Computed values

Task: estimate the SevenNet-l3i5 (machine-learned potential) result for ThSbSe (space group P4/nmm, No. 129).
Answer: heat of formation -1.26 eV per atom

Task: estimate the mBJ result for LaLuTa2O8 (space group P2) (remark: doubtful).
Answer: CBM effective mass 5.44 m0

Task: estimate the r2SCAN result for TiTa (space group Pm-3m).
Answer: cell volume per atom 17.4 Å3/atom

Q: What does PBE give for CaCo9Zn2 (space group R-3m, No. 166)?
A: The heat of formation is 0.09 eV per atom.

Task: estimate the rev-vdW-DF2 result for AlB5As6 (space group Pm, No. 6) (+2% biaxial strain in the (100) plane).
Answer: cell volume per atom 15.9 Å3/atom

Q: What does LDA give for Mg6O5S (space group P2/m, No. 10) (-2.25% uniaxial strain along [010])?
A: The calculated minimum direct band gap is 1.525 eV.

Task: estimate the LDA result for Sn3Zn2O5 (space group I4/mmm, No. 139) (remark: without LO-TO splitting).
Answer: highest Γ-point phonon frequency 567 cm-1

Q: What does MACE-MPA-0 (machine-learned potential) give for TaMoN (space group P4/nmm, No. 129) (-1.5% biaxial strain in the (110) plane)?
A: The energy difference ΔE with respect to the unstrained lattice is 8.874 meV per atom and the mean in-plane normal stress in the tension-positive convention is -8.025 GPa.

Q: What does PBEsol give for Sr2HfTiO6 (space group Amm2, No. 38) (remark: doubtful)?
A: The harmonic average of the effective mass of holes over crystal directions is 1.329 m0.

Task: estimate the MACE-MPA-0 (machine-learned potential) result for Co7FeNi8 (space group Fmmm, No. 69).
Answer: lowest Γ-point phonon frequency excluding acoustic modes (imaginary reported as negative) 110.7 cm-1

Q: What does PBE give for a sheet of PtSSe?
A: The heat of formation is -0.36 eV per atom.

Q: What does PBEsol give for M'-yttrium orthotantalate (-1.5% biaxial strain in the (001) plane)?
A: The calculated band gap Eg is 3.99 eV.
When unstrained YTaO4 (P2/c) is measured, the band gap is 5.1 eV (powder, absorption edge and luminescence excitation).

Task: estimate the GFN1-xTB (tight binding) result for γ-CuBr (space group F-43m) (-1% biaxial strain in the (111) plane) (remark: without LO-TO splitting).
Answer: highest Γ-point phonon frequency 173 cm-1
Experiment gives unstrained CuBr (F-43m) a highest zone-centre phonon of 135 cm⁻¹ (77 K, inelastic neutron scattering).

Q: What does revPBE give for Mg2Cd2SeTe3 (space group Amm2, No. 38)?
A: The calculated minimum direct band gap is 1.250 eV.

Task: estimate the PBEsol result for TiVSi2 (space group Pmmm).
Answer: calculated density 4.817 g/cm³, mean NN distance 2.535 Å, length of lattice vector a 3.406 Å, unit-cell parameter b 3.756 Å, c 4.176 Å and average distance from the V site to its 12 nearest neighbors 2.679 Å

Task: estimate the PBEsol result for SiGe5N8 (space group R-3m).
Answer: cell volume per atom 9.7 Å3/atom